rev-vdW-DF2 run on Ga2Al2Se3S in P3m1, at 1 GPa finished: volume per atom = 23.5 Å³/atom
DFT (r2SCAN) run on HfSiC2 in Pmm2 finished: volume per atom = 12.4 Å³/atom
DFT (PBEsol) run on CSi5 in P-3m1 finished: volume per atom = 17.7 Å³/atom
DFT (r2SCAN) run on PtNi2Zr5 in P-4m2 finished: volume per atom = 18.2 Å³/atom
DFT (r2SCAN) run on Ga2MnSbO8 in Cmmm finished: volume per atom = 10.2 Å³/atom
r2SCAN+D3(BJ) run on C14H10N2 in P21/c, at 2 GPa finished: volume per atom = 8.1 Å³/atom; vs observed: C14H10N2 (P21/c) at ambient pressure: volume = 9.51 Å³/atom (296 K, diffraction)
PET-OMat-S (machine-learned potential) run on FeZr3Hf3Sb2 in P-62m finished: volume per atom = 21.0 Å³/atom
GFN1-xTB (tight binding) run on C3Si in Imm2 finished: volume per atom = 9.5 Å³/atom
DFT (PBEsol) run on Pt2Co7Y3 in R-3m finished: volume per atom = 14.8 Å³/atom
AM05 run on BaYCu2Ga2 in P-3m1 finished: volume per atom = 22.1 Å³/atom
vdW-DF3-opt2 run on C3H5N3O8 in Cmc21 finished: volume per atom = 9.9 Å³/atom; vs observed: volume = 10.48 Å³/atom (293 K, diffraction)
DFT (r2SCAN) run on CoFe2 in P-3m1 finished: volume per atom = 11.5 Å³/atom
DFT (r2SCAN) run on CsCuBr3 in P63/mmc finished: volume per atom = 30.8 Å³/atom; vs observed: CsCuBr3 (C2221): volume = 30.98 Å³/atom (diffraction)
PBEsol0 run on Al7As4Sb3 in R3 finished: volume per atom = 24.9 Å³/atom
PET-OMat-S (machine-learned potential) run on PbTlIBr2 in Cmc21 finished: volume per atom = 39.0 Å³/atom
DFT (r2SCAN) run on In4AuCoLa12 in P-62m finished: volume per atom = 31.5 Å³/atom
MACE-MPA-0+D3(BJ) (machine-learned potential) run on Hf2GaRbO6 in P4/mmm, +4.5% (110) biaxial strain finished: volume per atom = 15.6 Å³/atom
rev-vdW-DF2 run on MoTiNbTe6 in P3m1 finished: volume per atom = 27.3 Å³/atom
PET-OMAD-S (machine-learned potential) run on Cu2AgAsSe4 in P-42m finished: volume per atom = 19.8 Å³/atom
DFT (PBEsol) run on Ag2VPO6 in C2/m, +2% biaxial strain in the (100) plane finished: volume per atom = 12.5 Å³/atom; vs observed: unstrained Ag2VPO6 (C2/m): volume = 12.33 Å³/atom (diffraction)
DFT (PBEsol) run on AlNi2Ti in P4/mmm finished: volume per atom = 12.6 Å³/atom
DFT (PBEsol) run on Ti3ZrSi2 in Fmm2 finished: volume per atom = 16.1 Å³/atom
DFT (LDA) run on Pb2SeTe in Pmn21 finished: volume per atom = 29.9 Å³/atom
BEEF-vdW run on Pd3Tl2SeS in R3m finished: volume per atom = 22.2 Å³/atom